Computed values

1. anatase titanium dioxide (I4_1/amd), +2% biaxial strain in the (001) plane, other dimensions held: DFT-PBEsol conduction-band effective mass 0.58 m0 [measured: unstrained TiO2 (anatase, I41/amd): electron mass 1 m_e (single crystal)]
2. α-magnesium hydride: DFT-PBEsol B_0 52 GPa [measured: bulk modulus 45 GPa (TiO2 type)]
3. HfNbN2 (P-6m2), on the lattice of HfWN2: DFT-PBEsol density of states N(E) averaged over approximately E_F ± 0.2 eV 0.410 states/eV per atom, Fermi-surface average of v_F 3.848 10⁵ m/s, polarization-averaged intraband plasma energy 4.024 eV, in-plane Drude plasma frequency 4.475 eV, ħω_p,c 2.920 eV, ⟨ρλ⟩ (orientational average) 12.67 10⁻¹⁶ Ω m²
4. alpha-lithium oxide, at 2.5 GPa: rigid-ion Morse (force field) V/N 8.1 Å³/atom [measured: Li2O (Fm-3m) at ambient pressure: volume 8.19 Å³/atom (diffraction)]
5. antifluorite lithium sulfide, at 10 GPa: DFT-PBE Hill-averaged shear modulus G_H 41.25 GPa, aggregate Young's modulus Y (VRH) 105.0 GPa, single-crystal elastic constant C11 124.5 GPa, single-crystal elastic constant C12 53.11 GPa, single-crystal elastic constant C44 45.45 GPa
6. BeZnS2 (R3m), +1% uniaxial strain along [0001]: GLLB-SC calculated E_g^dir 5.022 eV
7. B2 ScMg (Pm-3m): DFT (LDA) V/N 21.6 Å³/atom
8. TiSiC2 (P3m1): LAK calculated electronic band gap 1.44 eV
9. Ca2ZnN2 (I4/mmm): DFT-PBEsol B_0 88 GPa
10. KNa3H4 (Pm-3m): DFT-PBEsol polycrystalline transverse sound velocity 3.376 km s⁻¹, elastic Debye temperature θ_D 438.3 K
11. rock-salt lead selenide, +4.5% uniaxial strain along [001]: SCAN directionally averaged hole effective mass (harmonic mean) 0.136 m0, energy relative to the unstrained structure 19.86 meV atom⁻¹, uniaxial normal stress (compression negative) 4.430 GPa [measured: unstrained PbSe (halite, Fm-3m): hole mass 0.34 m_e]
12. MAX-phase Ti2CGe, -0.75% uniaxial strain along [0001]: DFT-PBEsol strain averaged over the two transverse directions 0.202 %
13. simple cubic bismuth: DFT-PBE V/N 35.1 Å³/atom [measured: Bi (R-3m): volume 35.39 Å³/atom (diffraction)]
14. TiTa2Al (P4/mmm): DFT-r2SCAN in-plane ρ_0 × λ (⊥ c) 9.595 10⁻¹⁶ Ω m², product of resistivity and electron mean free path along the c direction 7.034 10⁻¹⁶ Ω m²
15. Ta2NbCN2 (P3m1): DFT-PBEsol V/N 10.8 Å³/atom
16. cubic scandium nitride, +0.75% biaxial strain in the (001) plane: DFT-PBEsol V/N 11.3 Å³/atom [measured: unstrained ScN (Fm-3m): volume 10.94 Å³/atom (diffraction)]